Computed values

According to PBE, AsBrCrCu in #160 has a lattice parameter a of 3.709 Å, a c of 20.80 Å, a theoretical density of 5.436 g/cm³ and an average nearest-neighbour interatomic distance of 2.414 Å. Experimentally, B6Fe12Nd (R-3m) has a = 9.605, c = 7.545 Å (SrNi12B6 type, metastable hexagonal phase). At the PBE level, B6Fe12Nd in #166 shows a lattice parameter a of 9.588 Å and a c of 7.455 Å. According to PBE+D3(BJ), BrNTa in #164 (+1.5% biaxial strain in the (0001) plane) has a lattice parameter a of 3.255 Å, a c of 23.21 Å, a theoretical density of 8.572 g/cm³, an average nearest-neighbour interatomic distance of 2.345 Å, a minimum distance from Br to its nearest neighbors of 2.678 Å and a longest Br–neighbour distance in the first coordination sphere of 3.255 Å. At the PBE level, AlGaN2 in #8 (-1% biaxial strain in the (010) plane) shows a lattice parameter a of 11.54 Å, a length of lattice vector b of 3.193 Å, a c of 5.435 Å, a theoretical density of 4.691 g/cm³, an average nearest-neighbour interatomic distance of 1.910 Å and a minimum distance from Ga to its nearest neighbors of 1.948 Å. According to PBEsol, Ag3Cl5Na2 in #12 has a lattice parameter a of 12.90 Å, a length of lattice vector b of 3.925 Å, a c of 9.408 Å, a theoretical density of 4.359 g/cm³, an average nearest-neighbour interatomic distance of 2.730 Å and an angle between the a and c axes of the conventional cell of 119.0 °. At the PBEsol level, AuGaMn2 in #123 shows a lattice parameter a of 3.236 Å, a c of 5.540 Å, a theoretical density of 10.78 g/cm³ and an average nearest-neighbour interatomic distance of 2.668 Å. According to PBEsol, AlC2ScZn in #115 (at 1.5 GPa) has a lattice parameter a of 3.635 Å, a c of 4.921 Å, a theoretical density of 4.120 g/cm³, an average nearest-neighbour interatomic distance of 2.190 Å, a minimum distance from Zn to its nearest neighbors of 2.187 Å and a longest Zn–neighbour distance in the first coordination sphere of 2.571 Å. At the PBE level, GeO8Si2Sn in #5 (+1.5% biaxial strain in the (001) plane) shows a lattice parameter a of 7.401 Å, a length of lattice vector b of 7.382 Å, a c of 7.326 Å, a theoretical density of 3.116 g/cm³, an average nearest-neighbour interatomic distance of 1.674 Å and a minimum distance from O to its nearest neighbors of 1.636 Å. At the PBE level, GeN2OSi in #8 (-0.75% biaxial strain in the (001) plane) shows a lattice parameter a of 5.628 Å, a length of lattice vector b of 9.099 Å, a c of 5.044 Å, a theoretical density of 3.722 g/cm³, an average nearest-neighbour interatomic distance of 1.717 Å and a minimum distance from O to its nearest neighbors of 1.641 Å. Experiment gives unstrained Si (4-layer polytype, P63/mmc) a = 3.837, c = 12.586 Å (synchrotron X-ray diffraction). Experiment gives unstrained Si (Fd-3m) a density of 2.33 g/cm³ (bulk). At the PBEsol level, 4H-silicon (+2% biaxial strain in the (11-20) plane) shows a lattice parameter a of 3.887 Å, a c of 12.86 Å, a theoretical density of 2.251 g/cm³, an average nearest-neighbour interatomic distance of 2.366 Å, a minimum distance from Si to its nearest neighbors of 2.366 Å and a longest Si–neighbour distance in the first coordination sphere of 2.409 Å. According to r2SCAN, Cu4ScY3 in #229 (+0.5% biaxial strain in the (111) plane) has a lattice parameter a of 6.834 Å, a theoretical density of 5.889 g/cm³, an average nearest-neighbour interatomic distance of 2.941 Å, a minimum distance from Sc to its nearest neighbors of 2.941 Å, a longest Sc–neighbour distance in the first coordination sphere of 2.965 Å and a relative change in the (111) interplanar spacing of -0.396 %. As measured, NiSi (Pnma) has a = 5.186, b = 3.331, c = 5.625 Å (powder X-ray diffraction, on the paper's own axes). As measured, unstrained NiSi (B31 (MnP type), Pnma) has a density of 5.86 g/cm³. According to PBE, B31 nickel monosilicide (+2% biaxial strain in the (001) plane) has a lattice parameter a of 5.302 Å, a length of lattice vector b of 3.405 Å, a c of 5.538 Å, a theoretical density of 5.766 g/cm³, an average nearest-neighbour interatomic distance of 2.303 Å and a minimum distance from Si to its nearest neighbors of 2.303 Å.